Simulation summary

Formula, Symmetry, Functional, Rigidity modulus [GPa], Young modulus [GPa], measured
Cu2O, Pn-3m, DFT-r2SCAN, 8, 22, "shear modulus 10.3 GPa (single crystal, ultrasonic), Young's modulus 30.1 GPa"